Calculated properties

| Compound | Space group | expt. | Functional | Result |
|---|---|---|---|---|
| orthorhombic CaBa<sub>3</sub>O<sub>4</sub> | Amm2 | - | AFQMC on the volume (with the RPA's size correction and r2SCAN's curve) | B<sub>AFQMC</sub> 72 GPa; AFQMC equilibrium volume 20.00 Å³/atom |
| trigonal GaGeO<sub>3</sub> | P-31m | - | AFQMC on the volume (with the RPA's size correction and r2SCAN's curve) | B<sub>AFQMC</sub> 138 GPa; AFQMC equilibrium volume 12.42 Å³/atom |
| CeThO4 | R-3m | - | AFQMC on the volume (with the RPA's size correction) | B<sub>AFQMC</sub> 201 GPa; AFQMC equilibrium volume 13.94 Å³/atom; relative AFQMC correction to the equilibrium volume -0.7 % |
| rock-salt calcium telluride | Fm-3m | bulk modulus 42 GPa (NaCl type, mean cation polyhedral modulus, equals crystal's by symmetry), volume 31.93 Å³/atom (diffraction) | AFQMC on the volume (with the RPA's size correction and r2SCAN+rVV10's curve) | B<sub>AFQMC</sub> 40 GPa; AFQMC equilibrium volume 32.37 Å³/atom |